* Mg4Bi6O13 (Amm2): r2SCAN (remark: without LO-TO splitting) maximum zone-center phonon frequency (no LO-TO splitting) 679 cm⁻¹
* VRhSb (F-43m), at 2.5 GPa: TM N(E) within ~0.2 eV of EF 0.790 states/eV per atom, avg. Fermi velocity vF 1.805 10⁵ m/s, electron spin polarization in an energy window around EF 99.94 %, largest local magnetic moment (spin contribution) 1.091 μB
* ZrIrPdAl (F-43m): rev-vdW-DF2 calculated band gap 0.00 eV
* ZrVPb (I4/mmm): SOGGA11 N(E) within ~0.2 eV of EF 0.742 states/eV per atom
* ordered Sr0.25Ca0.75S (P4/mmm), +1.5% uniaxial strain along [110]: r2SCAN+D3(BJ) (remark: without LO-TO splitting) maximum zone-center phonon frequency (no LO-TO splitting) 298 cm⁻¹
* KB3S5 (P1): PBEsol bulk modulus 23 GPa
* B2NP (Pmc21): PBEsol bulk modulus 236 GPa
* InP (P42/mnm): r2SCAN (remark: without LO-TO splitting) maximum zone-center phonon frequency (no LO-TO splitting) 348 cm⁻¹ [measured: InP (zincblende, F-43m): highest zone-centre phonon 308.2 cm⁻¹ (4.2 K, quoted from earlier work)]
* Sr2TiRuO6 (I4/m), at 10 GPa: SevenNet-l3i5 (machine-learned potential) (remark: without LO-TO splitting) maximum zone-center phonon frequency (no LO-TO splitting) 815 cm⁻¹
* HfGeTe (P4/nmm): PBEsol+SOC calculated band gap 0.00 eV
* Sc2In3GaN6 (C2/m): PET-OMAD-S (machine-learned potential) bulk modulus 182 GPa
* BaMoSe4 (I41/a): r2SCAN electron effective mass 1.03 m_e